DFT results

* chalcopyrite LiInS2 in I-42d: r²SCAN average volume per atom 22.9 Å³ per atom; vs measured: LiInS2 (Pna21): volume 22.43 Å³/atom (diffraction)
* rhombohedral ordered Hf0.5Zr0.5OSe in R3m: HSE computed minimum direct band gap 2.49 eV
* CaPt2Zn2 in I4/mmm: r²SCAN resistivity ρ at 300 K 11.1 micro-ohm cm
* orthorhombic praseodymium rhodium iridium boride (PrRh2IrB2) in Cmmm: r²SCAN+rVV10 average volume per atom 13.5 Å³ per atom